{"compound": "cesium silver antimonide Cs3Ag3Sb2", "space_group": "R-3m, #166", "method": "MVS", "hole mass (harmonic mean over directions) [m_e]": 0.843}
{"compound": "Ca2AuO2I", "space_group": "R-3m, #166", "method": "v2-sregTM", "calculated band gap [eV]": 2.3}
{"compound": "hexagonal tungsten carbide", "space_group": "P-6m2, #187", "system": "+6.75% shear, axes [0001] and [11-20]", "experimental value": "unstrained WC (P-6m2): band gap = 0 eV (a metal, no gap)", "method": "TM", "calculated band gap [eV]": 0.0}
{"compound": "scandium oxide Sc6O", "space_group": "P-31m, #162", "system": "at 0.5 gigapascals", "method": "optB88-vdW", "density of states within about 0.2 eV of the Fermi level [states/eV per atom]": 1.490}
{"compound": "CdIn2SiO6", "space_group": "R3, #146", "system": "(0001) in-plane biaxial strain of +2.25%", "method": "r2SCAN", "strain normal to the (0001) plane [%]": -1.839}
{"compound": "Rb2AsI5", "space_group": "I4mm, #107", "method": "r2SCAN", "hole mass (harmonic mean over directions) [m_e]": 1.397}
{"compound": "CuGaSeTe", "space_group": "I212121, #24", "method": "PBEsol", "volume [Å³ per atom]": 24}
{"compound": "intermetallic AlAgZn", "space_group": "P-6m2, #187", "method": "PBEsol", "remark": "doubtful", "mean Fermi velocity [10⁵ m/s]": 8.464}
{"compound": "intermetallic NbAl", "space_group": "P4/nmm, #129", "method": "LDA", "density of states within about 0.2 eV of the Fermi level [states/eV per atom]": 0.772, "mean Fermi velocity [10⁵ m/s]": 3.743}
{"compound": "intermetallic Ta4Mo", "space_group": "C2/m, #12", "method": "EAM (force field)", "volume [Å³ per atom]": 17}
{"compound": "CoC2N2S2", "space_group": "C2/m, #12", "system": "at 2 gigapascals", "experimental value": "CoC2N2S2 (C2/m) at ambient pressure: ordered moment = 3.018 μB (for Co, 1.5 K, powder neutron diffraction)", "method": "optB88-vdW+U", "largest spin moment on one atom [μB]": 2.524}
{"compound": "ZnGa2S2Te2", "space_group": "P1", "method": "LDA", "remark": "doubtful", "electron effective mass [electron masses]": 0.15}
{"compound": "SbSeCl", "space_group": "C2/m, #12", "method": "mBJ", "calculated band gap [eV]": 1.3}
{"compound": "wurtzite AlN", "space_group": "P63mc", "experimental value": "formation enthalpy = -318 kJ/mol, or -1.65 eV/atom (298 K, Kubaschewski thermochemical tables)", "method": "LAK", "remark": "doubtful: it includes the strain energy of another functional's geometry", "formation energy [eV per atom]": -1.6}
{"compound": "zirconium palladium telluride ZrPdTe4", "space_group": "P-3m1, #164", "method": "PBEsol", "bulk modulus [GPa]": 43}
{"compound": "intermetallic NiAgGaAl", "space_group": "F-43m, #216", "method": "HSE12s", "density of states within about 0.2 eV of the Fermi level [states/eV per atom]": 0.180, "mean Fermi velocity [10⁵ m/s]": 14.06}
{"compound": "tungsten diarsenide (WAs2)", "space_group": "C2/m, #12", "system": "(001) in-plane biaxial strain of +1%", "method": "PBEsol", "lowest optical phonon at the zone centre (negative if imaginary) [cm⁻¹]": 114.2}
{"compound": "intermetallic Hf2ZrPt3Zn3", "space_group": "Amm2, #38", "method": "rSCAN", "remark": "doubtful: it includes the strain energy of another functional's geometry", "formation energy [eV per atom]": -0.9}
{"compound": "tungsten digermanide (WGe2)", "space_group": "I4/mmm, #139", "method": "r2SCAN", "bulk modulus [GPa]": 191}
{"compound": "barium magnesium thallium chloride BaMgTl2Cl6", "space_group": "R-3, #148", "method": "r2SCAN", "volume [Å³ per atom]": 31}
{"compound": "titanium tin platinum selenide TiSnPtSe6", "space_group": "P312, #149", "method": "optB88-vdW", "remark": "without LO-TO splitting", "highest zone-center phonon [cm⁻¹]": 220}
{"compound": "cesium magnesium titanium telluride Cs2MgTiTe4", "space_group": "I-42m, #121", "method": "PET-OMat-S (machine-learned potential)", "bulk modulus [GPa]": 15}
{"compound": "Ga3In2N4Sb", "space_group": "Imm2", "method": "HSE06", "calculated band gap [eV]": 0.0}
{"compound": "beryllium cadmium zinc selenide BeCd2ZnSe4", "space_group": "R3m, #160", "system": "at the lattice parameters of BeCd2ZnS4", "method": "LAK", "calculated band gap [eV]": 2.2}
{"compound": "LiCu2VSeS3", "space_group": "Cm, #8", "method": "PET-OMat-S (machine-learned potential)", "bulk modulus [GPa]": 26}
{"compound": "zirconium osmium silicide ZrOsSi", "space_group": "P-62m, #189", "method": "PBEsol", "volume [Å³ per atom]": 16}
{"compound": "gallium aluminum phosphide GaAl4P5", "space_group": "I-4, #82", "method": "SCAN", "remark": "doubtful: it includes the strain energy of another functional's geometry", "formation energy [eV per atom]": -0.7}
{"compound": "Au3NbTe4", "space_group": "P-43m", "method": "r2SCAN", "remark": "without LO-TO splitting", "highest zone-center phonon [cm⁻¹]": 226}
{"compound": "Ga4TeSe5", "space_group": "P1, #1", "method": "r2SCAN", "hole mass (harmonic mean over directions) [m_e]": 0.347, "highest zone-centre vibration of the computed cell [cm⁻¹]": 274.4, "energy of mixing from Ga2Se3 and Ga2Te3 in the Cc structure [meV/atom]": 14.41}
{"compound": "nickel germanide Ni3Ge", "space_group": "P63/mmc, #194", "system": "+2.4% strain applied along the [1-100] axis", "method": "r2SCAN", "density of states within about 0.2 eV of the Fermi level [states/eV per atom]": 0.643, "energy relative to the unstrained cell [meV/atom]": 4.475, "uniaxial stress, positive in tension [GPa]": 5.364}
{"compound": "rock-salt TaC", "space_group": "Fm-3m", "system": "+0.8% biaxial strain in the (110) plane", "experimental value": "unstrained TaC (Fm-3m): volume = 11.04 Å³/atom (diffraction)", "method": "PET-OMat-S (machine-learned potential)", "volume [Å³ per atom]": 11}
{"compound": "strontium silver lead germanide SrAg2PbGe", "space_group": "Imm2, #44", "method": "r2SCAN+SOC", "remark": "doubtful: it includes the strain energy of another functional's geometry", "formation energy [eV per atom]": -0.3}